Calculated properties

With PBE, we obtain for the (11-20) face of Al4PBi2Sb in P3m1 (10.8 Å film) an IP of 4.59 eV.
With optB88-vdW, we obtain for Cu2Li2SeTe in P4mm a calculated largest spacing between adjacent energy levels near the Fermi level of 0.828 eV and a calculated HOMO-LUMO gap of 0.828 eV.
With r2SCAN+rVV10, we obtain for the (10-10) face of wurtzite gallium nitride (11.2 Å film) an IP of 5.92 eV. In experiments on GaN (P63mc), the ionisation energy is 7.5 eV (p-type; sum of electron affinity and band gap).
With HSE06, we obtain for the (11-20) face of AlBAs2 in R3m (9.1 Å film) a calculated Eg^dir of 1.479 eV.
With LDA, we obtain for a sheet of CuI in P4/nmm (2 layers) an electron effective mass m* of 0.27 m₀.
Calculations on the (110) face of CuAu-type BiNa (4.8 Å film) with PBE yield a density of states within about 0.2 eV of the Fermi energy of 0.311 states/eV per atom.
With PBE, we obtain for a neutral Al vacancy (V_Al) (6-fold site) in alumina in R3m (35-atom cell) a mean outward NN displacement Δr around the defect of 0.252 angstrom and a largest displacement of a host atom of 0.269 angstrom.
Calculations on the (010) face of Ga3Pd7 in C2/m (8.2 Å film) with MACE-MPA-0 (machine-learned potential) yield a surface energy γ of 1.39 J m-2.
Calculations on C substituting for N in MgGeN2 in R-3m (1 in 14) with PBE+D3(BJ) (remark: doubtful: it includes the strain energy of another functional's geometry) yield a substitutional energy of 3.76 eV.
With PBE, we obtain for a neutral W vacancy (V_W) (site 1 of 2) in ordered W0.5Mo0.5N in P3m1 (32-atom cell) a mean outward NN displacement Δr around the defect of 0.033 angstrom and a largest displacement of a host atom of 0.205 angstrom.
Calculations on a 2D sheet of ordered Sn0.5Ge0.5Se in Pmc21 (1 layer) with PBE (remark: doubtful) yield a CBM depth below vacuum of 3.68 eV.
Calculations on a 2D sheet of BiSb3SeSTe4 with TPSS yield an electron effective mass m* of 0.10 m₀.
Calculations on the (110) face of zinc-blende aluminum phosphide (7.7 Å film) with HSE06@PBE yield a CBM depth below vacuum of 4.16 eV.
Calculations on a neutral H interstitial in TaW2 in Fmmm (36-atom cell, W-rich) with r2SCAN yield a formation energy of 0.08 eV.
With PBEsol, we obtain for a neutral S vacancy (site 2 of 2) in Li3BS3 in Pnma (28-atom cell) a mean outward NN displacement Δr around the defect of -0.177 angstrom and a largest displacement of a host atom of 0.274 angstrom.
With PBE, we obtain for the (001) surface of PdNiGeSi in P21/m (6.0 Å film) (remark: doubtful: it includes the strain energy of another functional's geometry) a surface energy γ of 1.20 J m-2.
With rev-vdW-DF2, we obtain for a neutral Si vacancy in LaRu2Si2 in I4/mmm (25-atom cell) a density of states within about 0.4 eV of the Fermi energy of 0.619 states/eV per atom.
With PBEsol, we obtain for a neutral O vacancy (V_O) (site 2 of 3) in Ruddlesden–Popper Zr2Ba3O7 (24-atom cell) a mean outward NN displacement Δr around the defect of 0.054 angstrom and a largest displacement of a host atom of 0.054 angstrom.
With GFN1-xTB (tight binding), we obtain for ordered Sn0.1Ge0.1Si0.8 in Cm (remark: doubtful: the gap is so narrow that the bands may be crossed or inverted) a calculated energy band gap of 0.10 eV.
With LDA, we obtain for the (001) face of iron monoboride in Pnma (7.9 Å film) a net magnetization of 0.76 μ_B/atom.
Calculations on a neutral Al self-interstitial (Al_i) in Al2GaAs3 in Imm2 (30-atom cell, from the pure elements) with PBE (remark: doubtful: it includes the strain energy of another functional's geometry) yield a formation energy of 3.37 eV.
Calculations on the (110) surface of rock-salt NaCl in Fm-3m (7.9 Å film) with LAK yield a CBM depth below vacuum of 1.60 eV. Measurements on NaCl (Fm-3m) find an electron affinity of 0.8 eV (published photoelectric threshold minus luminescence-excitation gap).
With HSE06, we obtain for the (11-20) face of MnCdTe2 in P3m1 (6.8 Å film) (remark: not the ground state) a net magnetization of 1.25 μ_B/atom.
With PBEsol, we obtain for a Ga atom occupying a Si lattice site (Ga_Si) (site 2 of 2) in α-silicon nitride (1 in 12) a substitutional energy of 3.66 eV.
Calculations on the (100) surface of SiGe in Pmna (7.9 Å film, hydrogen-capped) with HSE06@PBE yield a CBM depth below vacuum of 3.20 eV.
With PBE, we obtain for ZrHf2Si3N8 in P1 (remark: doubtful) an electron effective mass m* of 1.05 m₀.
With LDA, we obtain for the (001) surface of CoB in Pnma (3.9 Å film) an electron work function of 5.54 eV.
Calculations on a sheet of Mo2S2SeTe in Pm (2 layers) with HSE06@PBE (remark: doubtful) yield an IP of 4.52 eV.
With rVV10+U, we obtain for RbNiCl3 in P63/mmc a maximum spin magnetic moment on a single atom of 1.645 Bohr magnetons. When RbNiCl3 (P63/mmc) is measured, the ordered moment is 1.3 μB (for Ni, extrapolated to 0 K, neutron diffraction).
With PBE, we obtain for schiavinatoite (BNbO4) a formation energy from the elements of -2.59 eV atom⁻¹.
Calculations on the (110) face of rock-salt niobium carbide (9.4 Å film) with PBEsol yield a surface energy γ of 3.35 J m-2. In experiments on NbC (Fm-3m), the mean surface energy is 2.35 J/m².
Calculations on the (11-20) face of ordered FeSe0.5Te0.5 in P-6m2 (8.0 Å film) with PBE yield a mean nearest-neighbour (NN) spacing of 2.485 angstrom, a slab thickness d between the centres of the outermost atoms of 8.568 angstrom and a shortest interatomic distance d_min of 2.389 angstrom.